DFT results

r2SCAN run on Na2MgH4 [I4/mmm, #139] finished: elastic constant C44 = 27.74 GPa, speed of sound (longitudinal, polycrystalline) = 6.819 km/s
rev-vdW-DF2 run on Zr3W3C5 [Cm], +2% biaxial strain in the (001) plane finished: average volume per atom = 12.8 A^3/atom
HSE06 run on LaCdPTe [R-3m, #166] finished: calculated electronic band gap = 0.97 eV
r²SCAN+rVV10 run on MgGa6Al [P4/mmm, #123], at 10 GPa finished: D(E) averaged from about 0.2 eV below to about 0.2 eV above EF = 0.322 states/eV per atom
MACE-MPA-0 (machine-learned potential) run on MgZn2Te3 [Imm2] finished: average volume per atom = 31.4 A^3/atom
HSE06 run on BaSr3O3 [Imm2, #44], biaxial ε∥ = +1%, (001) plane finished: a = 8.233 Å, b = 8.315 Å, lattice constant c = 11.38 Å, mass density = 3.823 g/cc, ⟨dNN⟩ = 2.443 Å, minimum first-shell distance around Sr = 2.401 Å
OFR2 run on Sn3Se4 [C2/m, #12] finished: calculated electronic band gap = 0.00 eV
r2SCAN run on SrAgAs [P-6m2, #187] finished: elastic constant C33 = 87.21 GPa, elastic constant C44 = 20.55 GPa, Poisson's ratio νH in the Hill approximation = 0.267, speed of sound (longitudinal, polycrystalline) = 4.014 km/s, vt (polycrystal) = 2.264 km/s, Debye temperature (elastic) = 255.2 K; vs lab value: SrAgAs (P63/mmc): Debye temperature 220 K (single crystal, calorimetric, low-temperature Cp/T fit with T^3 and T^5 terms)
r2SCAN run on Sc6As4TeS [C2/m, #12], +2% uniaxial deformation along [001] finished: average volume per atom = 21.0 A^3/atom
rev-vdW-DF2 run on AgS2O5 [C2/c, #15] finished: E_f = -0.99 eV atom⁻¹
r²SCAN+D3(BJ) run on TiZr3SSe7 [P3m1, #156], +3.6% (0001) biaxial strain, out-of-plane dimension fixed finished: calculated electronic band gap = 0.32 eV
SevenNet-l3i5 (machine-learned potential) run on Ti2FeCo2 [Immm, #71], +2% [001] uniaxial strain, lateral dimensions fixed finished: total energy per atom referenced to zero strain = 3.502 meV atom⁻¹, uniaxial stress (+ tensile, − compressive) = 4.083 GPa
PET-OMat-S (machine-learned potential) run on FeCoB2 [Amm2], +2% biaxial strain in the (100) plane finished: total energy per atom referenced to zero strain = 7.259 meV atom⁻¹, average in-plane stress (tensile positive) = 7.156 GPa
PET-OMat-S (machine-learned potential) run on MgZn3SeTe3 [Amm2, #38] finished: lowest optical phonon frequency at Γ (imaginary shown as negative) = 37.10 cm-1
r2SCAN run on Ni5In [Cmmm], spins ferromagnetic finished: D(E) averaged from about 0.4 eV below to about 0.4 eV above EF = 0.986 states/eV per atom, spin polarization near EF = -60.01 %, max. atomic spin moment ms = 0.579 μ_B
r2SCAN run on Ti3VSiC2 [Cmcm, #63] finished: average volume per atom = 12.2 A^3/atom
v2-sregTM run on Bi3S3O2 [I4/mmm], at 4 GPa finished: calculated minimum direct energy gap = 0.265 eV
PBEsol run on Ni3In2 [P-3m1, #164] finished: elastic constant C33 = 196.1 GPa, elastic constant C44 = 47.72 GPa, Poisson's ratio νH in the Hill approximation = 0.418, speed of sound (longitudinal, polycrystalline) = 4.231 km/s, vt (polycrystal) = 1.586 km/s, Debye temperature (elastic) = 216.1 K
LDA run on UCo2Ge2 [I4/mmm], +0.8% biaxial strain in the (001) plane (remark: doubtful: the cell isn't fully relaxed) finished: magnetization M = 0.47 μB/atom
LDA (VWN) run on A15 vanadium-gallium finished: D(E) averaged from about 0.2 eV below to about 0.2 eV above EF = 1.862 states/eV per atom
TM run on manganese aluminum [Pm-3m, #221], +1.5% uniaxial deformation along [111] finished: calculated electronic band gap = 0.00 eV
PET-OMat-S (machine-learned potential) run on Fe3PtPdNi7 [Pmm2, #25] finished: average volume per atom = 11.9 A^3/atom
PBEsol+SOC run on PoSe3 [Im-3m], +2.25% biaxial strain in the (001) plane, other dimensions held finished: D(E) averaged from about 0.2 eV below to about 0.2 eV above EF = 0.567 states/eV per atom, average band velocity magnitude at EF = 10.38 10⁵ m/s
r2SCAN run on Mn2FeAs [F-43m], +1% uniaxial strain along [111] (remark: doubtful) finished: magnetization M = 0.75 μB/atom
BEEF-vdW run on Ti2AlN [P6_3/mmc, #194], +1.6% [0001] uniaxial strain, lateral dimensions fixed finished: D(E) averaged from about 0.2 eV below to about 0.2 eV above EF = 0.488 states/eV per atom
PBEsol run on MnCu2 [Immm, #71] finished: D(E) averaged from about 0.2 eV below to about 0.2 eV above EF = 0.412 states/eV per atom, average band velocity magnitude at EF = 5.369 10⁵ m/s, spin polarization near EF = -26.39 %, max. atomic spin moment ms = 3.440 μ_B
PET-OMat-S (machine-learned potential) run on HfTi2Zn3 [P4/mmm, #123] finished: elastic constant C44 = 87.37 GPa, Poisson's ratio νH in the Hill approximation = 0.311
MACE-MPA-0 (machine-learned potential) run on K2PdS2 [Cmc21] finished: E_f = -0.91 eV atom⁻¹
r2SCAN run on V2Co3NiSi6 [R3m, #160] finished: D(E) averaged from about 0.4 eV below to about 0.4 eV above EF = 0.394 states/eV per atom
MACE-MPA-0 (machine-learned potential) run on Cu5Au2Al [I4/mmm, #139], using the Cu5Zn2Al cell parameters finished: Hill shear modulus = 58.72 GPa, Hill-averaged Young's modulus = 160.6 GPa, elastic constant C11 = 266.6 GPa, elastic constant C12 = 200.5 GPa, elastic constant C13 = 179.8 GPa, elastic constant C33 = 205.2 GPa
PBEsol run on Ga5AlAs4Sb2 [P3m1, #156] finished: average volume per atom = 24.7 A^3/atom
PBEsol run on Cs2CuAuCl6 [I4/mmm, #139] (remark: without LO-TO splitting) finished: ω_max(Γ) = 369 cm-1